Simulation summary

Formula; Space group; System; measured; Theory; Remark; ΔEf [eV atom⁻¹]
Nb3Co4Al5; Pm; -; -; SevenNet-0 (machine-learned potential); -; -0.35
LiAgBi2O6; R3; -; -; r2SCAN+D4; -; -1.01
PbGeSi₆C₆Sn₂; Pm; -; -; DFT (LDA); doubtful: it includes the strain energy of another functional's geometry; 0.38
ordered Si₀.₅Ge₂.₅N₄; R-3m; -; -; PBE+D3(BJ); doubtful: it includes the strain energy of another functional's geometry; -0.24
HgPb₂Sn; Cm; -; -; PW91; doubtful: it includes the strain energy of another functional's geometry; 0.05
2H-WS₂; P6₃/mmc; 2D sheet, 1-layer; -; DFT (LDA); -; -1.01
ordered In₀.₆Ga₀.₂Al₀.₂P₀.₈As₀.₂; Cm; -; -; DFT (LDA); doubtful: it includes the strain energy of another functional's geometry; -0.31
PbAl₂O₄; Ama2; -; -; DFT-PBEsol; -; -2.54
Cd₂AlCr₃S₈; R-3m; -; -; DFT-PBE; -; -0.79
ordered Hf₀.₆Zr₀.₄C; R-3m; -; -; PET-MAD-S 1.6 (machine-learned potential); -; -1.09
Bi₂O₂Se; I4/mmm; -; formation enthalpy -437.7 kJ/mol (298 K, temperature dependence of measured decomposition pressure); DFT-PBEsol; -; -1.05
HfZrSeO₅; -; 2D sheet; -; DFT (LDA); -; -2.69
BaSrHfZrO6; Pmmm; -; -; DFT (LDA); -; -3.73
GeSb₂Se₂Te₂; R3m; 2D sheet, 1-layer; -; PBE+D2; doubtful: it includes the strain energy of another functional's geometry; -0.10
FeCo2Pt; Pmmm; -; -; DFT-PBE; doubtful: it includes the strain energy of another functional's geometry; -0.03
Ni2B; I4/mcm; -; formation enthalpy -0.22 eV/atom (tetragonal, 298 K); SevenNet-0 (machine-learned potential); -; -0.31
pyrochlore Lu2Zr2O7; Fd-3m; -; -; PW91; doubtful: it includes the strain energy of another functional's geometry; -3.52
ordered TaSe₁.₂₅S₀.₇₅; -; 2D sheet; -; DFT-PBE; doubtful: it includes the strain energy of another functional's geometry; -0.89
ordered Ta₀.₅Nb₀.₅As₀.₅P₀.₅; Imm2; -; -; DFT-PBE; doubtful: it includes the strain energy of another functional's geometry; -0.78
InCu₃O₂; R-3m; -; -; RPBE; doubtful: it includes the strain energy of another functional's geometry; -0.32
Ga₂AlNAs₂; Imm2; -; -; optB88-vdW; doubtful: it includes the strain energy of another functional's geometry; -0.41
Cu₃In₂AlO₆; C2/m; -; -; DFT-PBEsol; -; -1.46
Hf3Zr2S9Se; Cm; -; -; r2SCAN+D3(BJ)-ATM; doubtful: it includes the strain energy of another functional's geometry; -1.85
TlNaF₂; R-3m; -; -; PET-MAD-S 1.6 (machine-learned potential); -; -2.37
ordered SnS₀.₅Se₀.₅; Pmc2₁; -; -; PET-OMat-S (machine-learned potential); doubtful: it includes the strain energy of another functional's geometry; -0.44
Zr3Te2S; R32; -; -; DFT-PBE; -; -1.05
PdPtSi; P-62m; -; -; LAK; doubtful: it includes the strain energy of another functional's geometry; -0.65
GaAlS₃; C2/m; -; -; PET-MAD-S 1.6 (machine-learned potential); -; -1.03
HfTaSi; Amm2; -; -; DFT-PBE; -; -0.32
Ta3HfNbC5; Cm; -; -; MACE-MPA-0 (machine-learned potential); -; -0.25
TaMoN₂; P-3m1; -; -; SevenNet-0 (machine-learned potential); -; -0.68
In₃GaAl₂As₆; Pm; -; -; r2SCAN+D3(BJ); doubtful: it includes the strain energy of another functional's geometry; -0.43